When Rb2HfF6 (space group P-3m1) is calculated with PBE0, the mean atomic volume is 18 Å3/atom. Measurements on it find a volume of 17.43 Å³/atom (diffraction).

When tetragonal BCoMn (space group P4/mbm) is calculated with r2SCAN, the shear elastic modulus is 132 GPa and the elastic modulus (E) is 328 GPa.

When hexagonal CNb2Zn (space group P6_3/mmc) is calculated with r2SCAN, the E_f is -0.4 eV atom⁻¹.

When tetragonal Cl2Cr (space group I4_1/amd) is calculated with a test of r2SCAN+U's magnetic order (no splitting calculated), the average altermagnetic spin splitting (HSE06) is 0.000 eV.

When monoclinic F5Mn2 (space group C2/m) is calculated with PBE+U, the magnetic moment per atom is 0.0 Bohr magnetons per atom.

When tetragonal As2Li9Sb (space group I4/mmm) is calculated with HSE06, the magnetic moment per atom is 0.0 Bohr magnetons per atom.

We ran a test of r2SCAN+rVV10's magnetic order (no splitting calculated) on Ba2YRuO6 (space group Fm-3m) and found that its average altermagnetic spin splitting (HSE06) is 0.000 eV.

When hexagonal B4Sc3Sn (space group P-6m2) is calculated with PBE, the calculated density is 4.68 g/cc, the ΔE vs. competing phases is 27 meV atom⁻¹, the crystal binding energy relative to isolated atoms is 5.83 eV atom⁻¹ and the DOS(E_F) is 0.50 per eV per atom.